{"formula": "InGaPAs", "sg": "Pm, monoclinic", "xc": "DFT-PBEsol", "volume [Å³/atom]": 23.9}
{"formula": "hexagonal barium bromide", "case": "+3% [11̄00] uniaxial strain, lateral dimensions fixed", "xc": "DFT-PBEsol", "lowest optical phonon at the zone centre (negative if imaginary) [cm⁻¹]": 35.22, "mean electronic relative permittivity": 3.823, "long-wavelength refractive index (mean over directions)": 1.955, "experiment": "unstrained BaBr2 (orthorhombic, Pnma): refractive index = 1.75 (at 589 nm)"}
{"formula": "Ba3Al2MoO9", "sg": "P-3m1", "case": "at 6 GPa", "xc": "PET-OMAD-S (machine-learned potential)", "remark": "without LO-TO splitting", "highest zone-center phonon frequency [cm-1]": 754}
{"formula": "CoIr₃Sb₄Se₄", "sg": "R3, rhombohedral", "xc": "MS-PBEl", "mean electron effective mass [m_e]": 0.42}
{"formula": "Fe-Ti compound FeTi", "sg": "R3̄m, rhombohedral", "xc": "DFT-PBEsol", "density of states within about 0.4 eV of the Fermi level [states/eV per atom]": 0.469, "shear modulus (Hill average) [GPa]": 102.7, "Young's modulus (Hill average) [GPa]": 265.0, "highest zone-centre vibration of the computed cell [cm⁻¹]": 292.2, "Poisson's ratio (Hill average)": 0.290, "longitudinal speed of sound in a polycrystal [km/s]": 7.061}
{"formula": "In-La-Cd compound In₄LaCd", "sg": "P4/mmm, tetragonal", "xc": "DFT-PBEsol", "remark": "without LO-TO splitting", "highest zone-center phonon frequency [cm-1]": 126}
{"formula": "alpha-V2O5", "sg": "Pmmn", "case": "+4.5% uniaxial strain along [010], other dimensions held", "xc": "DFT-PBEsol", "remark": "without LO-TO splitting", "highest zone-center phonon frequency [cm-1]": 1020, "experiment": "unstrained V2O5 (layered V2O5 (PDF 41-1426), Pmmn): highest zone-centre phonon = 996 cm⁻¹ (powder, operando Raman spectroscopy)"}
{"formula": "InGaBP₃", "sg": "P3m1, trigonal", "case": "biaxially strained by +1% in the (0001) plane, cell otherwise fixed", "xc": "DFT (r2SCAN)", "energy relative to the unstrained cell [meV/atom]": 2.206, "mean in-plane stress, positive in tension [GPa]": 1.897}
{"formula": "Mg2ScZrAu2In2", "sg": "P-4m2", "xc": "DFT-PBEsol", "volume [Å³/atom]": 19.6}
{"formula": "In4N3P", "sg": "P3m1", "xc": "DFT-PBEsol", "remark": "without LO-TO splitting", "highest zone-center phonon frequency [cm-1]": 538}
{"formula": "Ca-Ni-Pb compound CaNiPb", "sg": "P4/nmm, tetragonal", "xc": "OFR2", "formation energy [eV/atom]": -0.31}
{"formula": "Y-Hf-Ti-Ir compound Y₂HfTi₃Ir₄", "sg": "C222, orthorhombic", "xc": "PET-OMAD-S (machine-learned potential)", "volume [Å³/atom]": 19.3}
{"formula": "stannite Cu₂ZnGeTe₄", "case": "-1.5% [100] uniaxial strain", "xc": "DFT (r2SCAN)", "volume [Å³/atom]": 27.1}
{"formula": "layered hexagonal MgMoN₂", "case": "under 12 GPa", "xc": "hybrid DFT (HSE06)", "theoretical smallest direct gap [eV]": 2.409}
{"formula": "ordered In₀.₅Ga₀.₅", "sg": "P2₁/m, monoclinic", "xc": "DFT-PBEsol", "mean distance from the Ga site to its 12 nearest neighbours [Å]": 3.099}
{"formula": "SrAg2Se2", "sg": "P-3m1", "xc": "SCAN", "theoretical band gap [eV]": 0.90}
{"formula": "B₄PAsSb₂", "sg": "I4̄2m, tetragonal", "case": "biaxially strained by +3% in the (001) plane, cell otherwise fixed", "xc": "HSE12", "theoretical band gap [eV]": 1.44}
{"formula": "scandium(III) selenide (Sc₂Se₃)", "sg": "C2/m, monoclinic", "xc": "r2SCAN-L", "formation energy [eV/atom]": -1.88}
{"formula": "K₂SrCd₂S₄ (potassium strontium cadmium sulfide)", "sg": "C2/m, monoclinic", "xc": "r2SCAN+SOC", "volume [Å³/atom]": 27.7}
{"formula": "BaRhZn2", "sg": "R3m", "case": "on the lattice of BaRhCu2", "xc": "DFT-PBEsol", "density of states within about 0.2 eV of the Fermi level [states/eV per atom]": 0.470, "mean Fermi velocity [10⁵ m/s]": 4.262, "Drude plasma energy (mean over directions) [eV]": 3.655, "Drude plasma energy (in the basal plane) [eV]": 4.130, "Drude plasma energy (along c) [eV]": 2.446, "resistivity times mean free path, ρλ (mean over directions) [10⁻¹⁶ Ω m²]": 20.27}
{"formula": "TiTaMoRu3", "sg": "P3m1", "xc": "hybrid DFT (HSE06)", "formation energy [eV/atom]": -0.35}
{"formula": "Zr₆In₂N (zirconium indium nitride)", "sg": "Fm3̄m, cubic", "xc": "DFT-PBEsol", "remark": "doubtful", "phonon-limited resistivity at 300 K [μΩ cm]": 417.8}
{"formula": "Zr3N2O3", "sg": "Cmcm", "xc": "DFT-PBEsol", "formation energy [eV/atom]": -2.71}
{"formula": "Cd2Cu4S3Se3", "sg": "P3m1", "xc": "DFT (r2SCAN)", "density [g/cm³]": 5.360, "mean distance to the nearest neighbour [Å]": 2.336, "lattice constant a [Å]": 3.823, "lattice constant c [Å]": 19.88, "mean distance from the Cu site to its 4 nearest neighbours [Å]": 2.323}